DFT results

DFT (PBEsol) gives Ba2SnRuO6 (Fm-3m) a B_0 of 156 GPa.

optB88-vdW gives wurtzite MgTe (P63mc) ((0001) plane strained biaxially by -0.75%) a V/N of 34.2 Å³/atom. Measurements on unstrained MgTe (P63mc) find a volume of 32.42 Å³/atom (diffraction).

optB88-vdW+U gives LiCuHgI4 (P222) a hole eff. mass (directional harmonic avg.) of 0.576 m₀.

DFT (PBE) predicts that Pb2ZrHfO6 (P4/mmm) (9 GPa) has a cell length a of 5.800 Å, a cell parameter along the c axis of 4.100 Å, a ρ of 9.392 g/cc, an average nearest-neighbor distance of 2.216 Å, a minimum distance from Hf to its nearest neighbors of 2.043 Å and a maximum distance from Hf to its first-shell neighbors of 2.050 Å.

DFT (PBEsol) gives Sc2In3AlN6 (Pmm2) a maximum distance from Sc to its first-shell neighbors of 2.282 Å.

PW91 predicts that Pb3Si2C (I-4m2) has a V/N of 26.7 Å³/atom.

HSE06@PBE gives a nanosheet of HfSTe (in-plane strain: +2.25%, biaxial) (remark: doubtful) an electron affinity (EA) of 4.90 eV.

DFT (PBEsol) gives Al3PBiSb (P3m1) (remark: without LO-TO splitting) a top zone-centre optical mode of 416 cm-1.

DFT (PBEsol) gives Cs4GaTaCl12 (R-3m) a V/N of 30.5 Å³/atom.

r2SCAN meta-GGA predicts that Y2HfGeO7 (Cm) has an electron effective mass m* of 0.60 m₀.

EAM (force field) gives CoPtPdNi (P4mm) (remark: without LO-TO splitting) a top zone-centre optical mode of 253 cm-1.

DFT (PBE) gives InSc3O6 (Pm) (4 GPa) a V/N of 12.5 Å³/atom.

HSE06@PBE gives Ga3AlP4 (Amm2) a calculated minimum direct band gap of 2.287 eV.

DFT (PBE) gives NaCl-type SnSb (+2% uniaxial deformation along [111]) (remark: doubtful: the k-mesh, or the interpolation on it, may be too coarse) a DOS near E_F (about ±0.2 eV) of 0.475 states/eV per atom and a ⟨v_F⟩ of 13.08 10⁵ m/s.

DFT (PBE) predicts that Pt2GeSi (Pmc21) has a DOS near E_F (about ±0.2 eV) of 0.246 states/eV per atom.

DFT (PBEsol) predicts that Ca6MgTl (R-3m) ((0001) plane strained biaxially by -3%) has a DOS near E_F (about ±0.2 eV) of 0.829 states/eV per atom, a strain energy of 11.67 meV atom⁻¹ and an average in-plane stress (tensile positive) of -1.842 GPa.

DFT (PBE) gives Ga2Al2Sb3As (Fmm2) a cell length a of 8.639 Å, a unit cell dimension b of 8.640 Å, a cell parameter along the c axis of 12.17 Å, a ρ of 4.634 g/cc and an average nearest-neighbor distance of 2.580 Å.

DFT-LDA gives MgCNi3 (Pm-3m) a DOS near E_F (about ±0.2 eV) of 0.848 states/eV per atom, a Voigt–Reuss–Hill shear modulus of 68.47 GPa, a Young's modulus E in the Hill approximation of 185.5 GPa, a C11 of 386.0 GPa, a C12 of 125.6 GPa and a C44 of 43.19 GPa.

RPBE predicts that SnS (P63/mmc) has a V/N of 26.6 Å³/atom. In the lab, SnS (Pnma) shows a volume of 24.54 Å³/atom (diffraction).

r2SCAN meta-GGA gives wurtzite AlSb (P63mc) (on the lattice of GaSb) a B_0 of 62 GPa. In the lab, unstrained AlSb (zincblende, F-43m) shows a bulk modulus of 58 GPa.

PBE+D3 gives rock-salt SiC (Fm-3m) a DOS near E_F (about ±0.2 eV) of 0.144 states/eV per atom and an energy difference ΔE with respect to the P63mc phase of 733.7 meV atom⁻¹.

DFT (PBE) predicts that ZrScInC (P-6m2) ((10-10) plane strained biaxially by -3%) has a DOS near E_F (about ±0.2 eV) of 0.587 states/eV per atom.

SevenNet-0 (machine-learned potential) gives Y3AlO6 (R3) a V/N of 13.1 Å³/atom.

LAK gives ilmenite-type MnGeO3 an electron effective mass m* of 0.33 m₀.